Q: What does DFT-PBEsol give for ordered In0.5Ga0.5P0.5As0.5 (P3m1)?
A: The volume is 24.0 Å³/atom.

Task: estimate the PBE+D3(BJ) result for 2H-tin(IV) sulfide.
Answer: volume 22.5 Å³/atom

Task: estimate the AM05 result for hafnium orthosilicate (HfSiO4) (Cmmm).
Answer: volume 10.1 Å³/atom
In the lab, HfSiO4 (I41/amd) shows a volume of 10.73 Å³/atom (diffraction).

Q: What does DFT-PBE give for intermetallic PrCoCd4 (Pmma)?
A: The volume is 22.2 Å³/atom.